## K2ThBi2 (No. 166)
r²SCAN+rVV10 results
volume: 40 Å^3/atom

## VBr2 (P-3m1)
HSE06 results
computed lowest direct bandgap: 4.02 eV

## Mg2MnF6 (P42/mnm)
r2SCAN results
volume: 12 Å^3/atom

## SnB6O4N4 (P1)
r2SCAN results
compression modulus: 66 GPa

## U2Sc (P6/mmm)
r2SCAN results
volume: 21 Å^3/atom

## CsLuPoTe (No. 24)
HSEsol results
computed lowest direct bandgap: 2.88 eV
crystal density: 5.55 g/cm^3
energy relative to the most stable decomposition products: 223 meV atom⁻¹

## ScNi2Al (P63/mmc)
r2SCAN results
enthalpy of formation: -0.6 eV atom⁻¹

## Ce2MnFe3 (No. 166)
r2SCAN results
enthalpy of formation: 0.0 eV atom⁻¹

## Rb3CrMn2P3 (No. 67)
r²SCAN+rVV10 results
crystal density: 3.93 g/cm^3
atomization energy per atom: 3.21 eV atom⁻¹
density of states at the Fermi energy: 0.12 per eV per atom

## NaClO2 (No. 15)
r2SCAN results
computed band gap: 3.0 eV

## Cs3CoO4 (No. 51)
r²SCAN+U results
maximum local moment m_max: 2.84 Bohr magnetons
magnetization: 0.00 T
E(lowest non-FM order) − E(FM): -296 meV per magnetic atom

## TmMg2 (No. 194)
PBE results
remark: 4f levels left out
computed band gap: 0.0 eV

## Zr6NiGa2 (No. 189)
r2SCAN results
modulus of elasticity in shear: 54 GPa
Young's modulus: 140 GPa

## scheelite-type HfGeO4
PBE results
crystal density: 8.19 g/cm^3
energy relative to the most stable decomposition products: -8 meV atom⁻¹
atomization energy per atom: 6.31 eV atom⁻¹

## BaNi2F6 (No. 225)
r²SCAN linear response, mean field results
mean-field Néel temperature T_N from linear-response theory: 413 K

## CoAlO2(OH)2 (Pmc21)
r²SCAN+rVV10 results
enthalpy of formation: -1.9 eV atom⁻¹

## Rh2CoSb (I4/mmm)
PBE results
volume: 15 Å^3/atom

## BaAl3Ge3 (Pm-3n)
r2SCAN results
crystal density: 4.12 g/cm^3
energy relative to the most stable decomposition products: 74 meV atom⁻¹
atomization energy per atom: 3.77 eV atom⁻¹
density of states at the Fermi energy: 0.14 per eV per atom

## SrAlF5 (No. 4)
r2SCAN results
volume: 12 Å^3/atom
experiment: SrAlF5 (P21/c): volume 12.76 Å³/atom (295 K, diffraction)

## KPaO3 (Pm-3m)
r2SCAN results
compression modulus: 144 GPa

## Ba4Bi2Cu2O9 (No. 47)
r2SCAN results
remark: the magnetic order is undecided
maximum local moment m_max: 0.20 Bohr magnetons
magnetization: 0.00 T
modulus of the electron spin polarization P(EF): 0.0 %
E(lowest non-FM order) − E(FM): -2 meV per magnetic atom

## BaB2O4 (No. 60)
r2SCAN results
enthalpy of formation: -2.9 eV atom⁻¹

## La3HfSb5 (No. 193)
r²SCAN+rVV10 results
volume: 28 Å^3/atom

## Mg6RuO8 (No. 225)
r2SCAN results
enthalpy of formation: -2.6 eV atom⁻¹